Crystal; Symmetry; Case; Method; Calculated smallest direct gap [eV]; lab value
cubic BaTiO3; Pm-3m; -1.6% biaxial strain in the (001) plane; r2SCAN; 2.379; unstrained BaTiO3 (Pm-3m): band gap 3.41 eV (thermal gap from high-temperature equilibrium conductivity (above 600 C), conductivity minimum vs PO2)
ordered ZrS₀.₅Se₁.₅; -; isolated sheet; HSE06; 1.435; -
RbAsF6; R-3; at 12 GPa; HSE06@PBE; 7.771; -
TiPtS2Se2; -; sheet, on the lattice of SnPtS2Se2; WC; 0.742; -
As₂In₃P; #156; -; HSEsol; 0.579; As2In3P (alloy, F-43m): band gap 0.7 eV (0 K, transmission edge and photoluminescence)
lead zirconium oxide PbZrO₃; #99; -; r2SCAN; 3.043; -
ordered Si₀.₅Ge₀.₅; #164; +2.4% biaxial strain in the (0001) plane, other dimensions held; HSE06; 0.628; -
Mg₃S₃Se₄Zn₄; #44; -4.5% biaxial strain in the (001) plane, other dimensions held; PBEsol; 2.081; -
YAgSTe; Pmm2; on the lattice of ScAgSTe; HSE06; 1.067; -
Al₃As₂P; #44; -0.5% uniaxial strain along [010]; HSE06@PBE; 2.278; -
lead hafnium tin oxide Pb₂HfSnO₆; #123; on the lattice of Pb2TiSnO6; PBEsol; 2.490; -
PX-phase O₃PbTi; -; -1% uniaxial strain along [110]; PBE; 2.355; -
GeMg₂Se₃; #164; -; RPBE; 1.353; -
wurtzite CdSe; P63mc; -1.6% biaxial strain in the (11-20) plane; PBE+D3(BJ); 0.605; unstrained CdSe (α, P63mc): band gap 1.74 eV (298 K)
c-HfO₂; -; -; GW (G0W0@PBE); 5.208; HfO2 (phase not stated): smallest direct gap 5.9 eV
Br₅Ge₂K; #140; on the lattice of KSn2Br5; PBE; 2.278; -
B₂O₆PbSn; #148; -; LAK; 4.803; -
ordered In₀.₂₅Ga₀.₇₅S; #156; +2% biaxial strain in the (0001) plane; GW (G0W0@PBE); 1.871; -
ordered CuGa₀.₅Al₀.₅O₂; #10; -; HSE06; 2.848; -
cubic AlLaO₃; #221; +0.8% biaxial strain in the (001) plane; HSE06@PBE; 5.227; unstrained AlLaO3 (perovskite, R-3c): band gap 5.6 eV
calcium magnesium fluoride Ca₂MgF₆; #164; -; TPSS; 7.323; -
ordered WS₁.₅Te₀.₅; #156; -; optB88-vdW; 0.954; -
ordered Hf₀.₂₅Ti₀.₇₅O₂; #12; +3% biaxial strain in the (100) plane; HSE06; 3.441; -
ordered GaSe₀.₅S₀.₅; -; isolated sheet; PBE; 2.121; -
ZnSiO3; Cm; -; HSE06@PBE; 3.001; -
ScInN2; R-3m; at 2 GPa; HSE06; 3.884; -
ordered YSc₀.₅In₀.₅N₂; #47; +2.25% shear strain between [100] and [010]; PBE; 0.604; -
lanthanum lutetium oxide LaLuO₃; #62; -; HSE06@PBE; 7.269; optical gap 5.6 eV (perovskite)
ordered Sr₀.₅Ca₀.₅F₂; #166; -1.5% biaxial strain in the (0001) plane; PBEsol; 7.189; -
ordered MgS₀.₅Te₀.₅; #160; -; HSE06@PBE; 2.232; -
ZrTiO4; Cmmm; +1.5% uniaxial strain along [010]; PBEsol; 2.238; unstrained ZrTiO4 (alloy, Pbcn): band gap 3.65 eV (diffuse reflectance at room temperature)
wurtzite GaP; -; -; HSE06@PBE; 2.157; GaP (P63mc): band gap 2.19 eV (nanostructure, film, 10 K, photoluminescence excitation)